First-principles data

PdPt4Ni3 (space group I4/mmm, no. 139), +1.5% isotropic strain within the (110) plane
functional: EAM (force field)
energy relative to the unstrained cell: 5.305 meV/atom
mean in-plane stress, positive in tension: 4.274 GPa

Ti4Ag3 (space group I4/mmm)
functional: EAM (force field)
lowest optical phonon at the zone centre (negative if imaginary): 54.09 cm⁻¹

AlB2-type MgB2
functional: DFT-LDA
formation energy: -0.17 eV per atom
measured: formation enthalpy -13.3 kcal/mol (298 K)

GdNi2P2 (space group I4/mmm, no. 139)
functional: PBEsol+SOC
density of states within about 0.2 eV of the Fermi level: 0.342 states/eV per atom
largest spin moment on one atom: 6.704 μB
largest orbital moment on one atom, in size: 0.057 μB

UAgSb2 (space group P4/nmm, no. 129)
functional: BEEF-vdW
density of states within about 0.2 eV of the Fermi level: 1.484 states/eV per atom
spin polarisation near the Fermi level: 89.74 %
largest spin moment on one atom: 2.516 μB

Cu2HgSnTe4 (space group C2, no. 5)
functional: HSE06 hybrid DFT
computed band gap: 0.54 eV

FePt (space group R-3m, no. 166)
functional: DFT-LDA
density of states within about 0.2 eV of the Fermi level: 0.802 states/eV per atom
mean Fermi velocity: 4.324 10⁵ m/s
spin polarisation near the Fermi level: -32.26 %
largest spin moment on one atom: 2.682 μB
magnetocrystalline anisotropy (positive for an easy axis): 0.367 meV/atom
magnetocrystalline anisotropy per volume (positive for an easy axis): 4.478 MJ/m³
measured: FePt (P4/mmm): ordered moment 2.8 μB (for Fe, by neutron diffraction, on a bulk sample), magnetic anisotropy constant 6.6 MJ/m³ (298 K)

FeMnPt4Ni4 (space group P4mm, no. 99)
functional: DFT (PBEsol)
remark: not the ground state
density of states within about 0.2 eV of the Fermi level: 1.366 states/eV per atom
spin polarisation near the Fermi level: -20.87 %
largest spin moment on one atom: 2.801 μB

ZnInSbSe (space group R3m, no. 160)
functional: DFT (PBEsol)
elastic constant C33: 89.56 GPa
elastic constant C44: 19.16 GPa
Poisson's ratio (Hill average): 0.315
longitudinal speed of sound in a polycrystal: 3.663 km/s
transverse speed of sound in a polycrystal: 1.905 km/s
elastic Debye temperature: 207.1 K

HfPd2In (space group P4/mmm, no. 123), +0.8% isotropic strain within the (001) plane
functional: r2SCAN meta-GGA
strain normal to the (001) plane: -0.917 %

chalcopyrite CuAlSe2 (space group I-42d, no. 122)
functional: M05
computed smallest direct gap: 3.391 eV
measured: band gap 2.67 eV (chalcopyrite, 298 K)

Mg3SnSe2Te2 (space group R3m), +1.2% biaxial strain in the (11-20) plane
functional: DFT (PBEsol)
remark: doubtful: the gap is so narrow that the bands may be inverted
hole mass (harmonic mean over directions): 0.483 m_e

Ru6Cd5P (space group Immm, no. 71), 5 GPa
functional: DFT (PBEsol)
density of states within about 0.4 eV of the Fermi level: 1.068 states/eV per atom
largest spin moment on one atom: 0.000 μB

orthorhombic SrCuO2, 10 GPa
functional: DFT (PBEsol)
volume: 12.8 Å³ per atom

Ir5Ni (space group Cmmm, no. 65), keeping the Co5Ni lattice
functional: r2SCAN meta-GGA
density of states within about 0.2 eV of the Fermi level: 0.823 states/eV per atom

EuNiSn3 (space group I4mm, no. 107), +1.6% isotropic strain within the (001) plane
functional: DFT (PBEsol)
volume: 23.6 Å³ per atom

Sr2FeAsO6 (space group I4/m, no. 87), AFM stacking of FM (001) layers
functional: HSE06 hybrid DFT
largest spin moment on one atom: 4.167 μB
median energy of the optical transitions: 9.609 eV

BaPbCo2O6 (space group P-6m2, no. 187), FM ordering
functional: DFT (PBEsol)
volume: 12.3 Å³ per atom

TiNbPd8 (space group P4/m, no. 83), 2 GPa
functional: r2SCAN meta-GGA
change in volume: -0.998 %

Si6H12N3OP (space group R3m)
functional: r2SCAN+D3(BJ)
electron effective mass: 0.71 electron masses

PtSi2 (space group Pnnm)
functional: r2SCAN meta-GGA
bulk modulus: 161 GPa

Y8Fe (space group P-62m)
functional: HSE06 hybrid DFT
remark: doubtful: it includes the strain energy of another functional's geometry
formation energy: 0.11 eV per atom

CuS (space group C2/m, no. 12)
functional: RPA@r2SCAN
formation energy: -0.25 eV per atom
measured: CuS (hexagonal, P63/mmc): formation enthalpy -53 kJ/mol

ordered PbSe0.5Te0.5 (space group R-3m, no. 166)
functional: HSE12
remark: doubtful: it includes the strain energy of another functional's geometry
energy relative to the P4/mmm order: -26.30 meV/atom